Crystal  Space group  System  Functional  Remark  Result  measured
trigonal CaTiMoO₆  P312, trigonal  -  DFT-r2SCAN  doubtful  hole mass (harmonic mean over directions) 2.011 m_e  -
rhombohedral SrPbF₄  R3̄m, rhombohedral  -  PBE0@PBE  -  computed smallest direct gap 7.110 eV  -
monoclinic GeSn₂N₄  Pm, monoclinic  -  HSE06@PBE  -  computed smallest direct gap 1.599 eV  -
rhombohedral ordered Ga₀.₅Al₀.₅P  R3m, rhombohedral  (0001) biaxial strain, ε = +1.2%  PET-OMAD-S (machine-learned potential)  -  volume 21 Å³ per atom  -
trigonal ordered AlP₀.₅As₀.₅  P3m1, trigonal  -3% strain along [0001], no Poisson relaxation  DFT-PBEsol  -  energy relative to the unstrained cell 10.24 meV/atom; uniaxial stress, positive in tension -4.999 GPa  -
monoclinic Ta₃VO₁₀  Pm, monoclinic  (001) biaxial strain, ε = +2.4%  DFT (LDA)  -  longest distance from Ta to its first shell of neighbours 2.180 Å; strain normal to the (001) plane -1.804 %  -
trigonal SnSi₂CGe₂  P3m1, trigonal  -  DFT-r2SCAN  -  volume 20 Å³ per atom  -
tetragonal Ti₂Ag  I4/mmm, tetragonal  under an applied pressure of 4.5 GPa  DFT-PBEsol  -  change in volume -3.340 %  -
monoclinic TaGe  Pm, monoclinic  -  DFT-PBEsol  -  density 12.09 g/cm³; mean distance to the nearest neighbour 2.671 Å; lattice constant a 7.992 Å; lattice constant b 2.854 Å; lattice constant c 9.390 Å; β of the conventional cell 102.7 °  -
SnGe7  Cm  +2% biaxial strain in the (001) plane  DFT-PBE  -  computed band gap 0.0 eV  SnGe7 (alloy, Fd-3m): band gap = 0.46 eV (film, 295 K, photoluminescence peak)
WSSe  -  freestanding sheet, ε_biax = +0.8% in plane  LAK  doubtful  electron affinity 3.6 eV  -
tetragonal ordered In₀.₂₅Ga₀.₇₅Sb  I4̄2m, tetragonal  ordered, space group Fmm2  PET-OMat-S (machine-learned potential)  -  energy of formation -0.1 eV per atom  -
antiperovskite Ca₃SnO  -  -  DFT-PBEsol  -  density 3.877 g/cm³; mean distance to the nearest neighbour 2.588 Å; lattice constant a 4.779 Å; mean distance from the Sn site to its 12 nearest neighbours 3.380 Å  a = 4.827 Å (single crystal, 295 K, single-crystal X-ray diffraction)
trigonal Ga₂InN₃  P3̄m1, trigonal  -  HSEsol  -  computed smallest direct gap 1.447 eV  -
hexagonal TaSnSe₄  P6̄m2, hexagonal  -  DFT (LDA)  -  volume 22 Å³ per atom  -
HfPtSe2Te2  P2/m  at 4 GPa  r2SCAN+D3(BJ)  -  density of states within about 0.2 eV of the Fermi level 0.231 states/eV per atom  -
HfTi3O8  I-42m  -  GW (G₀W₀@PBEsol)  -  computed band gap 4.1 eV  -
AgB3P3  Pm  -  DFT-PBE  -  computed band gap 0.0 eV  -
tetragonal Y₂PdInSn₄  P4/mmm, tetragonal  -  DFT-PBE  -  density of states within about 0.2 eV of the Fermi level 0.500 states/eV per atom  -
CrFeBr₆  -  freestanding sheet, ε_biax = +1.6% in plane  DFT-PBEsol  not the ground state  mean distance to the nearest neighbour 2.491 Å; height between the outermost atoms 2.859 Å; shortest distance from Fe to its first shell of neighbours 2.533 Å; longest distance from Fe to its first shell of neighbours 2.533 Å  -
cubic CuCd  Pm3̄m, cubic  -  DFT-PBEsol  -  volume 15 Å³ per atom  -
CuAu-ordered Ga2PAs  P-4m2  +0.5% uniaxial strain along [001]  PBE+D3(BJ)  -  volume 22 Å³ per atom  -
SnO2  P63/mmc  -  rigid-ion Morse (force field)  -  volume 29 Å³ per atom  SnO2 (P42/mnm): volume = 11.97 Å³/atom (diffraction)
orthorhombic IrCo₂NiAl₄  Pmmm, orthorhombic  (001) biaxial strain, ε = -2.25%  DFT-PBE  -  density of states within about 0.2 eV of the Fermi level 0.415 states/eV per atom; spin polarisation near the Fermi level 12.45 %; largest spin moment on one atom 0.385 μB  -